Simulation summary

compound & symmetry & system & theory & remark & result & expt. \\
\hline
tetragonal Cu$_{2}$BaS$_{2}$ & No. 141 & - & HSE03 & - & calculated smallest direct gap 2.508 eV & Cu2BaS2 (α, Pnma): band gap 2.3 eV \\
tetragonal Al$_{2}$CaSe$_{4}$ & No. 82 & - & SOGGA & doubtful: it relaxed to a cell whose proportions differ from the given one's by over 8% & volume 25 Å³/atom & - \\
Cu2Si & P-62m & - & SCAN+rVV10 & - & volume 12 Å³/atom & - \\
In2SbAsS6 & Pmn21 & - & PET-OMAD-S (machine-learned potential) & - & bulk modulus 25 GPa & - \\
orthorhombic InMg$_{2}$PN$_{4}$ & No. 31 & - & r2SCAN+D4 & - & static dielectric constant 9 & - \\
orthorhombic Mn$_{2}$N (dimanganese nitride) & No. 58 & - & r2SCAN & - & net magnetic moment 1.7 μB/atom & - \\
tetragonal Al$_{3}$W$_{8}$B & No. 89 & - & PET-OMat-S (machine-learned potential) & - & volume 15 Å³/atom & - \\
monoclinic Sn (elemental tin) & No. 11 & - & PBEsol & without LO-TO splitting & highest zone-center phonon frequency 199 cm-1 & Sn (beta-Sn, body-centred tetragonal, I41/amd): highest zone-centre phonon 125.1 cm⁻¹ (300 K, Raman scattering) \\
α-quartz SiO2 & P3221 & +2% biaxial strain in the (0001) plane, other dimensions held & Vashishta (force field) & - & energy relative to the unstrained cell 2.677 meV/atom; mean in-plane stress, positive in tension 1.639 GPa & - \\
Ta3W3Li4 & Amm2 & - & LDA & - & density of states within about 0.4 eV of the Fermi level 0.797 states/eV per atom & - \\
orthorhombic Mg$_{2}$GeO$_{4}$ (magnesium orthogermanate) & No. 74 & uniaxial [001] strain of +2% & rigid-ion Morse (force field) & - & lowest optical phonon at the zone centre (negative if imaginary) 146.4 cm⁻¹ & - \\
rhombohedral ordered Hg$_{0.25}$Zn$_{0.75}$S$_{0.75}$Se$_{0.25}$ & No. 160 & - & PBEsol & - & volume 21 Å³/atom & - \\